{"formula": "Ga₅CoU", "sg": "P4/mmm", "xc": "r2SCAN+rVV10", "mean atomic volume [Å^3/atom]": 17, "measured": "volume = 17.24 Å³/atom (diffraction)"}